Simulation summary

Compound & Symmetry & System & expt. & Theory & Remark & Result \\
\hline
gallium(III) phosphide & - & - & volume 20.24 Å³/atom (diffraction) & DFT-PBEsol & - & cell volume per atom 20.1 Å³ per atom \\
Cd$_2$SrBa & Fm$\bar{3}$m, cubic & - & - & PET-OMAD-S (machine-learned potential) & - & E$_{form}$ -0.30 eV per atom \\
ZnCdTeSe & R3m, rhombohedral & - & - & PW91 & doubtful: it includes the strain energy of another functional's geometry & alloy formation enthalpy from the R3m parent compounds CdZnTe$_2$ and CdZnSe$_2$ 54.07 meV atom⁻¹ \\
AuRbO (110) & I4/mmm, tetragonal & 20.9 Å film & - & DFT (LDA) & - & EA 1.91 eV \\